Simulation summary

| formula | space group | case | experiment | method | cell volume per atom [Å3/atom] |
|---|---|---|---|---|---|
| SbAsNb2O8 | P1, no. 1 | - | - | DFT (LDA) | 12.4 |
| copper indium gallium oxide Cu2InGaO4 | Pmma, no. 51 | uniaxial strain ε = +3% along [001] | - | DFT-PBE | 13.1 |
| gallium nitride GaN | P63/mmc, no. 194 | - | GaN (P63mc): volume = 11.52 Å³/atom (diffraction) | DFT-PBEsol | 9.8 |
| stishovite (SiO2) | P42/mnm, no. 136 | - | volume = 7.77 Å³/atom (300 K, diffraction) | non-SCC DFTB (tight binding) | 7.5 |